Compound, Space group, measured, Theory, Volume per atom [Å³/atom]
Ba2CaReO6, I4/m, volume = 14.56 Å³/atom (diffraction), PBE, 15.0
KNaNi2O4, Pmm2, -, r²SCAN+U, 13.1